First-principles data

At the HSE06 hybrid DFT level, a cadmium-for-lithium substitution in rhombohedral LiThNSe (R$\bar{3}$m, no. 166) (site fraction 1/8) (remark: doubtful: the moment doesn't fit the electron count, so bands are partly filled on this k-mesh) shows a calculated widest gap in the density of states around E$_F$ of 2.251 eV, a calculated E$_{gap}$ (HOMO-LUMO) of 0.000 eV, a total spin magnetic moment of the cell of 0.750 μB and a maximum site-projected spin moment of 0.050 μB.
At the RS-DDH level, monoclinic KTO (C2/m, no. 12) shows a calculated widest gap in the density of states around E$_F$ of 6.045 eV and a calculated E$_{gap}$ (HOMO-LUMO) of 6.045 eV. Experimentally, KTaO3 (Pm-3m) has a band gap of 3.5 eV (powder, diffuse reflectance).
At the DFT (PBEsol) level, a sulfur-for-chlorine substitution (6-fold site) in tetragonal RbCl$_2$ (I4/mmm, no. 139) (site fraction 1/20) shows a calculated widest gap in the density of states around E$_F$ of 1.597 eV and a calculated E$_{gap}$ (HOMO-LUMO) of 0.022 eV.
According to DD-r2SCANH, a selenium-for-bromine substitution in hexagonal lanthanum bromide (P6$_3$/m, no. 176) (site fraction 1/18) (remark: doubtful) has a calculated widest gap in the density of states around E$_F$ of 2.698 eV. Measurements on undoped LaBr3 (P63/m) find a band gap of 5.9 eV.
At the WC level, monoclinic AgRhF$_4$ (C2/c, no. 15) shows a calculated widest gap in the density of states around E$_F$ of 1.057 eV and a calculated E$_{gap}$ (HOMO-LUMO) of 1.057 eV.
At the DD-PBE0 level, orthorhombic Pb$_7$Se$_4$Te$_3$ (Immm, no. 71) shows a calculated widest gap in the density of states around E$_F$ of 0.648 eV and a calculated E$_{gap}$ (HOMO-LUMO) of 0.648 eV.
According to vdW-DF-cx, orthorhombic Ba$_2$Ta$_2$O$_7$ (Cmcm, no. 63) has a calculated widest gap in the density of states around E$_F$ of 3.023 eV and a calculated E$_{gap}$ (HOMO-LUMO) of 3.023 eV.
At the r2SCAN+D3(BJ)-ATM level, Cd7Se2Te5 (R3m) shows a calculated widest gap in the density of states around E$_F$ of 0.725 eV and a calculated E$_{gap}$ (HOMO-LUMO) of 0.725 eV. Experimentally, Cd7Se2Te5 (alloy, F-43m) has a band gap of 1.39 eV (film, 295 K, band-edge).
According to DFT (PBEsol), Zn2SSe (Pmc21) has a calculated widest gap in the density of states around E$_F$ of 1.469 eV and a calculated E$_{gap}$ (HOMO-LUMO) of 1.469 eV.
At the r2SCANh level, an antimony-for-bismuth substitution (site 1 of 2) in monoclinic bismuth disulfide (C2/m, no. 12) (site fraction 1/12) shows a calculated widest gap in the density of states around E$_F$ of 1.791 eV and a calculated E$_{gap}$ (HOMO-LUMO) of 1.791 eV. In experiments on BiS2 (monoclinic high-pressure phase, C2/m), the band gap is 1.1 eV (powder, UV-Vis-NIR spectroscopy).
According to mTASK, a silver-for-germanium substitution in chalcopyrite magnesium germanium phosphide (doped with 12.5% silver) has a calculated widest gap in the density of states around E$_F$ of 1.685 eV and a calculated E$_{gap}$ (HOMO-LUMO) of 0.190 eV. As measured, undoped MgGeP2 (sphalerite, F-43m) has a band gap of 2.0 eV.
At the r2SCANh level, a vanadium-for-titanium substitution (site 1 of 4) in rhombohedral Ti$_4$Pt$_4$Ge$_3$Si (R3m, no. 160) (site fraction 1/12) (remark: doubtful) shows a calculated widest gap in the density of states around E$_F$ of 0.866 eV.
According to revM11, an antimony-for-selenium substitution in rhombohedral Pb$_2$SeTe (R3m, no. 160) (site fraction 1/7) (remark: doubtful: the k-mesh, or the interpolation on it, may be too coarse) has a calculated widest gap in the density of states around E$_F$ of 3.273 eV and a calculated E$_{gap}$ (HOMO-LUMO) of 3.273 eV. Experimentally, undoped PbSe0.5Te0.5 (alloy, Fm-3m) has a band gap of 0.3 eV (300 K, optical gap).
According to HSE06 hybrid DFT, O substituting for F (site 2 of 5) in K2HTiF7 (P21/m) (1 in 28) has a calculated widest gap in the density of states around E$_F$ of 3.756 eV, a calculated E$_{gap}$ (HOMO-LUMO) of 3.756 eV and a total spin magnetic moment of the cell of 1 μB.
According to DFT (PBEsol), neutral antisite aluminum on the nitrogen sublattice (site 1 of 3) in monoclinic GaAlBN$_3$ (Cc, no. 9) (supercell of 36 atoms) has a calculated widest gap in the density of states around E$_F$ of 1.415 eV and a calculated E$_{gap}$ (HOMO-LUMO) of 0.560 eV.
According to HSE06 hybrid DFT, HgZnO2 (I-42d) has a calculated widest gap in the density of states around E$_F$ of 0.282 eV and a calculated E$_{gap}$ (HOMO-LUMO) of 0.282 eV.